First-principles data

LDA run on La2ScAlO6 [C2/m], +1.5% biaxial strain in the (100) plane finished: volume = 12 Å³/atom
r2SCAN run on Ba3HfTi2O9 [Pmm2] finished: volume = 14 Å³/atom
MACE-MPA-0 (machine-learned potential) run on GaAlO3 [Cm], at 6 GPa finished: volume = 10 Å³/atom
PBEsol run on NbRu4MoC6 [P-6m2] finished: volume = 10 Å³/atom
r2SCAN run on Cs6CuAgO2 [P-6m2], -1.5% biaxial strain in the (0001) plane finished: volume = 39 Å³/atom
PBE+D3(BJ) run on rock-salt cuprous iodide finished: volume = 22 Å³/atom; vs expt.: CuI (F-43m): volume = 27.74 Å³/atom (diffraction)
SevenNet-0 (machine-learned potential) run on full-Heusler NbFe2Al finished: volume = 13 Å³/atom
PW91 run on SnSiO4 [Cmmm] finished: volume = 10 Å³/atom
MEAM (force field) run on L10 CoPt [P4/mmm] finished: volume = 14 Å³/atom; vs expt.: volume = 13.34 Å³/atom (diffraction)
PBE+D3(BJ) run on Re2V2S7Te [P3m1] finished: volume = 17 Å³/atom
PBEsol run on tungsten mononitride (WN) [P6_3mc], -3.6% biaxial strain in the (0001) plane finished: volume = 11 Å³/atom; vs expt.: unstrained WN (P-6m2): volume = 10.23 Å³/atom (diffraction)
MACE-MPA-0 (machine-learned potential) run on L12 PtAu3 finished: volume = 17 Å³/atom
MACE-MPA-0 (machine-learned potential) run on PbSnCl4 [R-3m], -1.2% biaxial strain in the (11-20) plane finished: volume = 29 Å³/atom
rev-vdW-DF2 run on nickel monoaluminide (NiAl) [P-3m1] finished: volume = 13 Å³/atom; vs expt.: NiAl (Pm-3m): volume = 11.96 Å³/atom (diffraction)
PBEsol run on Al3P2As [P3m1], -2.4% biaxial strain in the (0001) plane finished: volume = 21 Å³/atom
PBEsol run on Ca2In3As3 [P4mm], +1% uniaxial strain along [110] finished: volume = 23 Å³/atom
PBEsol run on Sc2AlSb3 [P-6m2] finished: volume = 24 Å³/atom
PET-OMAD-S (machine-learned potential) run on Mg4AlSb [R-3m] finished: volume = 25 Å³/atom
PBEsol run on Co3PdSi4 [R3] finished: volume = 11 Å³/atom
PET-MAD-S 1.6 (machine-learned potential) run on AlGaMgO4 [R3m] finished: volume = 10 Å³/atom
PBEsol run on HfTi2N3 [Immm] finished: volume = 10 Å³/atom
PBE run on niobium metal (Nb) [Im-3m], at 16 GPa finished: volume = 17 Å³/atom; vs expt.: Nb (Im-3m) at ambient pressure: volume = 18.56 Å³/atom (diffraction)
SevenNet-0 (machine-learned potential) run on Fe6SnGe2Si3 [P3m1] finished: volume = 14 Å³/atom
PET-MAD-S 1.6 (machine-learned potential) run on MoP [P-6m2] finished: volume = 14 Å³/atom; vs expt.: volume = 14.35 Å³/atom (diffraction)